Simulation summary

formula & space group & system & theory & remark & result & observed \\
\hline
In$_5$NP$_2$As$_2$ & R3m & ε$_{biax}$ = -2.4% in the (0001) plane & LDA & - & calculated E$_g$ 0.00 eV & - \\
Rh$_4$Cu$_3$Ge$_2$ & P-3m1 & - & HSE & - & calculated E$_g$ 0.00 eV & - \\
BiAu$_2$Cs$_4$Sb & Amm2 & - & r2SCAN+rVV10+SOC & - & E$_f$ -0.57 eV per atom & - \\
Zn$_2$BeGe$_3$As$_6$ & C2 & - & r2SCAN+SOC & doubtful: it includes the strain energy of another functional's geometry & E$_f$ -0.22 eV per atom & - \\
Mo$_2$SrBaO$_8$ & I-4m2 & - & LDA+U & - & ε$_s$ 7.4 & Mo2SrBaO8 (alloy, I41/a): static permittivity = 10.58 (95% dense, 295 K, dielectric measurement at 5 MHz) \\
In$_3$GaAs$_3$Bi & R3m & - & r²SCAN & - & ρ$_{calc}$ 6.001 g/cm3; mean nearest-neighbor separation 2.609 Å; lattice parameter a 4.362 Å; unit-cell edge length c 42.72 Å; mean distance d$_{avg}$ of the 4 nearest atoms from the Bi site 2.756 Å & - \\
AgCu$_2$W & P4/mmm & in the unit cell of WPd$_2$Ag & r²SCAN & - & mean nearest-neighbor separation 2.747 Å; mean distance d$_{avg}$ of the 12 nearest atoms from the Cu site 2.801 Å & - \\
Bi$_2$Cs$_3$Br$_9$ & P-3m1 & ε$_{biax}$ = -3% in the (0001) plane & HSE & - & calculated E$_g$ 3.36 eV & unstrained Bi2Cs3Br9 (layered vacancy-ordered triple perovskite, P-3m1): optical gap = 2.58 eV (powder, 300 K, diffuse reflectance) \\